Simulation summary

With HSE06, we obtain for rhombohedral Ni₃O₆S [No. 146] (spin-polarized, FM) a theoretical band gap of 3.06 eV. With SCAN, we obtain for calcite-type vanadium borate [No. 167] ((0001) biaxial strain, ε = +1%) a magnetic moment per atom of 0.40 μB per atom. Experiment gives unstrained VBO3 (R-3c) a saturation moment per atom of 0.362 μB (single crystal, static magnetisation). Calculations on trigonal Ge₂MgO₅Zr [No. 156] ((0001) biaxial strain, ε = -0.75%) with r²SCAN yield a hole effective mass m_h* harmonically averaged over directions of 4.405 m₀. Calculations on hexagonal MoS₂Se₂W [No. 187] (-1% strain applied along the [1-100] axis) with PBE+D3(BJ) (remark: without LO-TO splitting) yield a top zone-centre optical mode of 426 cm⁻¹. With PBEsol, we obtain for monoclinic As₄Ga₅Sb [No. 8] (+1.5% strain applied along the [010] axis) a lattice parameter a of 13.46 angstrom, a unit cell dimension b of 4.134 angstrom, a unit-cell parameter c of 9.930 angstrom, a theoretical density of 5.341 g/cm^3, a mean distance to the closest neighbouring atom of 2.468 angstrom and a distance from antimony to the closest atom in its first coordination shell of 2.598 angstrom. With MACE-MPA-0 (machine-learned potential), we obtain for monoclinic hafnium zirconium nitride HfZr₇N₈ [No. 12] a frequency of the lowest Γ-point optical mode (negative values denote imaginary frequencies) of 100.3 cm⁻¹. Calculations on tetragonal GeSi [No. 119] with PBEsol yield a theoretical density of 5.031 g/cm^3, a mean distance to the closest neighbouring atom of 2.559 angstrom, a lattice parameter a of 4.933 angstrom, a unit-cell parameter c of 2.732 angstrom and an average distance from the Si site to its 6 nearest neighbors of 2.617 angstrom. Calculations on tetragonal lanthanum lutetium gallium oxide LaLuGa₂O₆ [No. 121] with PBEsol yield a formation energy of -2.69 eV per atom.